| Crystal | Space group | System | Theory | Remark | Result | expt. |
|---|---|---|---|---|---|---|
| KYS2 | R-3m | - | PET-OMAD-S (machine-learned potential) | - | atomic volume 25.0 Å^3/atom | volume 25.54 Å³/atom (293 K, diffraction) |
| NbWCN | P3m1 | - | DFT (PBEsol) | - | atomic volume 10.5 Å^3/atom | - |
| calcite-type AlBO3 | R-3c | - | DFT (PBEsol) | - | harmonic mean of the directional hole effective masses 1.253 m0; Voigt–Reuss–Hill shear modulus 143.2 GPa; E_VRH 352.2 GPa; elastic modulus C11 506.8 GPa; elastic modulus C12 145.4 GPa | - |
| disodium telluride | Fm-3m | [001] axis strained uniaxially by -1% | HSE06@PBE | - | theoretical minimum vertical band gap 2.818 eV | - |
| PtCu3 | Pm-3m | +0.75% biaxial strain in the (111) plane | DFT (PBEsol) | doubtful | electrical resistivity at 300 K 3.4 μΩ-cm | unstrained PtCu3 (Pm-3m): resistivity 2.7 μΩ cm (298 K, ordered, phonon part only) |
| AuAgZn2 | Fm-3m | - | PET-OMAD-S (machine-learned potential) | - | bulk modulus B 119 GPa | - |
| α-Zr2N2S | - | biaxially strained by +1% in the (0001) plane | HSE06 hybrid DFT | - | theoretical minimum vertical band gap 2.599 eV | - |
| delta-Al3Ni2 | - | - | DFT (PBEsol) | - | electrical resistivity at 300 K 5.2 μΩ-cm | - |
| hcp lutecium | - | biaxially strained by +3% in the (0001) plane | r2SCAN meta-GGA | - | atomic volume 30.4 Å^3/atom | unstrained Lu (P63/mmc): volume 29.50 Å³/atom (diffraction) |
| wurtzite indium(III) nitride | P63mc | - | PBE0 | - | theoretical minimum vertical band gap 1.421 eV | band gap 0.7 eV (wurtzite, 298 K, approximate) |
| niningerite (magnesium sulphide) | - | - | MACE-MPA-0+D3(BJ) (machine-learned potential) | - | longitudinal wave speed cL in a polycrystal 7.816 km/s; polycrystalline shear wave velocity 4.695 km/s; Debye temperature derived from elastic moduli 601.4 K | - |
| ScCu2 | I4/mmm | - | DFT (PBEsol) | - | density of states within about 0.2 eV of the Fermi energy 0.381 states/eV per atom; mean Fermi speed 5.037 10⁵ m/s; Voigt–Reuss–Hill shear modulus 48.28 GPa; E_VRH 127.2 GPa; elastic modulus C11 144.5 GPa; elastic modulus C12 106.7 GPa | - |
| VWN2 | Imm2 | - | DFT (PBEsol) | - | electrical resistivity at 300 K 13.1 μΩ-cm | - |
| Nb3ZrN4 | P-6m2 | - | optB88-vdW | - | formation energy -1.48 eV atom⁻¹ | - |
| Zr2CN | P-3m1 | - | DFT-LDA | - | density of states within about 0.2 eV of the Fermi energy 0.330 states/eV per atom; mean Fermi speed 4.963 10⁵ m/s | - |
| wurtzite ZnS | P63mc | - | DFT (PBEsol) | - | lowest q = 0 optical phonon frequency ν_opt (minus sign if imaginary) 69.07 cm^-1; Tr(κL)/3 at 300 K 40.98 W m-1 K-1; lattice thermal conductivity κ⊥ (normal to c) at 300 K 41.05 W m-1 K-1; c-axis lattice thermal conductivity at 300 K 40.84 W m-1 K-1; isotropic average of the lattice thermal conductivity tensor at 300 K in the absence of isotopic disorder 46.69 W m-1 K-1 | ZnS (sphalerite, F-43m): thermal conductivity 26.6 W/(m K) (single crystal, 273 K); ZnS (wurtzite, P63mc): thermal conductivity 27 W/(m K) (in the basal plane); ZnS (zincblende, F-43m): thermal conductivity 0.26 W/(cm K) (300 K) |